| crystal | symmetry | case | method | remark | result | observed |
|---|---|---|---|---|---|---|
| WMoSSe3 | P2/m | Bi substituting for Se (site 3 of 3), 1 in 12 | HSE03 | - | calculated largest energy gap near the Fermi level 0.868 eV; calculated E$_{gap}$ (HOMO-LUMO) 0.000 eV | - |
| Hf3BSe3 | P21/m | - | SevenNet-l3i5 (machine-learned potential) | - | bulk modulus 80 GPa | - |
| AuBa$_2$N$_2$ | C2/c | (010) surface, 4.3 Å film | r²SCAN | - | surface energy 0.56 J m⁻² | - |
| LaCa$_3$Ge$_2$ | Pmc2$_1$ | (110) surface, 4.2 Å film | vdW-DF2 | doubtful: it includes the strain energy of another functional's geometry | surface energy 0.72 J m⁻² | - |
| MoNbSeTe$_3$ | P3m1 | neutral Mo-on-Se antisite defect (MoSe), 24-atom cell | r2SCAN+rVV10 | doubtful | D(E) averaged from about 0.4 eV below to about 0.4 eV above E$_F$ 0.221 states/eV per atom; total magnetization of the cell 0.000 μB; max. atomic spin moment m$_s$ 0.000 μB | - |
| ScRa$_2$SbO$_6$ | Fm$\bar{3}$m | substitutional Se impurity at the O site (SeO), 4.17% Se | HSE06 | - | average distance from the impurity site to the 2 nearest atoms 2.433 Å; volume change per atom 5.205 % | - |
| Cd$_3$Se$_2$Te | Imm2 | - | r²SCAN | - | average volume per atom 30.9 Å³/atom | - |
| Ag$_3$Au$_2$Mg$_4$ | P$\bar{3}$m1 | neutral missing Ag atom (VAg) (14-fold site), 36-atom cell, from the pure elements | HSE06 | doubtful: it includes the strain energy of another functional's geometry | formation enthalpy 0.57 eV | - |
| trigonal Rb2RhF6 | #164 | K substitutional on Rb, substituted fraction x = 1/6 | PBEsol | - | D(E) averaged from about 0.4 eV below to about 0.4 eV above E$_F$ 0.568 states/eV per atom; spin polarisation in the vicinity of the Fermi level -59.78 %; total magnetization of the cell 3 μB; max. atomic spin moment m$_s$ 0.586 μB | - |
| Y$_3$GeTe$_2$ | P$\bar{3}$m1 | neutral Te-on-Ge antisite defect (TeGe), 24-atom cell, from the pure elements | r²SCAN | - | formation enthalpy -0.75 eV | - |
| Pt3TeSSe4 | P3 | neutral Te on the Se site (TeSe) (site 2 of 2), supercell of 27 atoms | HSE06 | - | D(E) averaged from about 0.4 eV below to about 0.4 eV above E$_F$ 0.129 states/eV per atom | - |
| SnS (stannous sulfide) | P2$_1$2$_1$2$_1$ | (001) surface, 19.4 Å film | r²SCAN | doubtful: it includes the strain energy of another functional's geometry | surface energy 0.25 J m⁻² | - |
| ZrYP$_2$ | R$\bar{3}$m | (10$\bar{1}$0) surface, 11.0 Å film | r²SCAN | - | surface energy 1.99 J m⁻² | - |
| AgCa$_2$ | Pnma | neutral interstitial Ca ($\mathrm{Ca_{i}}$), 24-atom cell | r²SCAN | - | D(E) averaged from about 0.4 eV below to about 0.4 eV above E$_F$ 0.773 states/eV per atom | - |
| Nb6Zn7 | R-3m | Ta substituting for Nb (15-fold site), 1 in 24 | HSE06 | - | D(E) averaged from about 0.4 eV below to about 0.4 eV above E$_F$ 0.433 states/eV per atom | - |
| AlPtLaO$_6$ | P312 | - | PBEsol | - | D(E) averaged from about 0.4 eV below to about 0.4 eV above E$_F$ 0.652 states/eV per atom | - |
| Cu$_2$MnMgS$_4$ | I$\bar{4}$2m | - | PBEsol | - | net spin moment 0.38 μ_B/atom | - |
| Ta2Fe3Co | - | (10-10) film, about 12 Å thick (on the ordered crystal's own axes) | PBEsol+DMFT | - | calculated band gap E$_g$ 0.00 eV | - |
| AgSc$_6$Te$_2$ | P$\bar{6}$2m | (10$\bar{1}$0) surface, 20.2 Å film | HSE06 | doubtful: it includes the strain energy of another functional's geometry | surface energy 0.93 J m⁻² | - |
| Au$_2$V$_3$ | I4/mmm | (110) surface, 4.3 Å film | PBEsol | - | surface energy 1.87 J m⁻² | - |
| SbAsP$_6$ | R3 | - | RPA@r2SCAN | - | ΔE$_f$ 0.10 eV atom⁻¹ | - |
| Au$_5$Ta | Amm2 | (010) surface, 5.6 Å film | LDA | doubtful: it includes the strain energy of another functional's geometry | surface energy 1.84 J m⁻² | - |
| In$_4$PtSc$_5$ | P4/mmm | - | r²SCAN | - | cell parameter a 3.257 Å; lattice constant c 20.22 Å; D$_{calc}$ 6.803 g/cm3; mean nearest-neighbor separation 3.031 Å; minimum interatomic distance 2.827 Å | - |
| Ba5La3S8 | R-3m | Sr substituting for Ba (site 2 of 3), 1 in 10 | SG4 | - | D(E) averaged from about 0.4 eV below to about 0.4 eV above E$_F$ 0.349 states/eV per atom | - |
| Ga$_4$Pd$_3$IrLa$_2$ | P$\bar{4}$m2 | neutral Pd-on-La antisite defect (PdLa), 30-atom cell | r²SCAN | - | D(E) averaged from about 0.4 eV below to about 0.4 eV above E$_F$ 0.537 states/eV per atom | - |
| MgLa2Al | P4/mmm | (110) surface, 8.0 Å film | r2SCAN+D3(BJ)-ATM | - | calculated band gap E$_g$ 0.00 eV | - |
| YPt6Ga | P4/mmm | Pd substituting for Pt (next to 2 Ga, 8 Pt and 2 Y), 1 in 24 | r²SCAN | - | ΔE$_{sub}$ 0.05 eV | - |
| Hf$_5$S$_7$Se$_3$ | Cm | nanosheet, 1 layer | r2SCAN+D3(BJ) | - | ΔE$_f$ -1.71 eV atom⁻¹ | - |
| Ru$_3$TiP$_2$ | Pmc2$_1$ | (010) surface, 20.4 Å film | rMS-RPBEl | doubtful: the average over energy may be far from the value at the Fermi level itself, and can even change the other way | D(E) averaged from about 0.2 eV below to about 0.2 eV above E$_F$ 0.365 states/eV per atom | - |
| Li$_3$SbNi$_2$O$_6$ | C2/m | (010) surface, 4.5 Å film | r2SCAN+SOC | - | net spin moment 0.33 μ_B/atom | - |
| ZrSe$_2$ (zirconium(IV) selenide) | R$\bar{3}$m | nanosheet, 4 layers | rVV10 | - | ionization energy 5.71 eV | ZrSe2 (P-3m1): ionisation energy = 6.12 eV (single crystal, (001) face, photoemission) |
| ZrMoGe | Pnma | (100) surface, 7.0 Å film | r²SCAN | - | mean nearest-neighbor separation 2.599 Å; slab thickness between the outermost nuclei 5.755 Å; minimum interatomic distance 2.470 Å | - |